Calculated properties

compound & symmetry & theory & incompressibility [GPa] & lab value \\
\hline
Si$_{3}$O$_{5}$S & No. 12 & r2SCAN+rVV10 & 36 & - \\
SmCoGa$_{5}$ & No. 123 & DFT (r2SCAN) & 94 & - \\
Hf$_{2}$TiNb$_{4}$C$_{5}$ & No. 2 & DFT (r2SCAN) & 212 & - \\
cubic double perovskite Sr$_{2}$MgMoO$_{6}$ & - & DFT (r2SCAN) & 144 & - \\
HfTa$_{2}$C$_{3}$ & No. 186 & DFT (r2SCAN) & 307 & - \\
Zr3GaBiN2 & P21/m & DFT (r2SCAN) & 128 & - \\
Zr3SbO8 & P1 & DFT (r2SCAN) & 179 & - \\
H$_{2}$Si$_{2}$O$_{3}$ & No. 166 & r2SCAN+D4 & 48 & - \\
RbAlTe$_{2}$ & No. 140 & DFT (r2SCAN) & 20 & - \\
C54 TiGe$_{2}$ & - & DFT (LDA) & 134 & - \\
Zr$_{2}$Ge$_{3}$ & No. 59 & DFT (r2SCAN) & 121 & - \\
MnTiO$_{4}$ & No. 18 & DFT (r2SCAN) & 234 & - \\
Ba$_{3}$Nb$_{6}$Si$_{4}$O$_{26}$ & No. 157 & DFT (r2SCAN) & 93 & - \\
PdRhO$_{4}$ & No. 10 & DFT (r2SCAN) & 213 & - \\
K5(CN2)2(NH2) & Pccn & r2SCAN+rVV10 & 32 & - \\
FeTiTaO$_{6}$ & No. 43 & r2SCAN+U & 194 & - \\
rhombohedral BaTiO$_{3}$ & - & DFT (r2SCAN) & 115 & bulk modulus = 124 GPa (rhombohedral perovskite, 175 K, high-pressure neutron powder diffraction) \\
BaY2Hf4S12 & C2/m & r2SCAN+rVV10 & 39 & - \\
NbRuSb half-Heusler & - & r2SCAN+rVV10 & 187 & - \\
CsHf$_{5}$Ta$_{2}$N$_{8}$ & No. 187 & DFT (r2SCAN) & 207 & - \\
Mn(H$_{2}$PO$_{3}$)(H$_{2}$PO$_{2}$) & No. 9 & r2SCAN+U+rVV10 & 25 & - \\
La$_{2}$LuZr$_{4}$S$_{10}$ & No. 8 & DFT (r2SCAN) & 87 & - \\
GdFeSb$_{17}$As$_{5}$S$_{36}$ & No. 1 & r2SCAN+rVV10 & 23 & - \\
Hg$_{4}$SeS$_{3}$ & No. 31 & r2SCAN+rVV10 & 56 & - \\
Mg$_{3}$N$_{6}$Te$_{2}$ & No. 148 & r2SCAN+rVV10 & 128 & - \\
AlV$_{3}$O$_{6}$ & No. 148 & DFT (r2SCAN) & 212 & - \\
Mn$_{2}$ZrTe$_{4}$ & No. 11 & r2SCAN+rVV10 & 44 & - \\
KCuThS$_{3}$ & No. 63 & DFT (r2SCAN) & 35 & - \\
tetragonal Fe2 Si2 Sm1 & I4/mmm, no. 139 & DFT (PBEsol) & 148 & - \\
K3NaMgCl6 & R-3c & r2SCAN+rVV10 & 24 & - \\
Li$_{2}$HgGeTe$_{4}$ & No. 121 & r2SCAN+rVV10 & 31 & - \\
MnNi$_{3}$ & No. 194 & DFT (r2SCAN) & 184 & - \\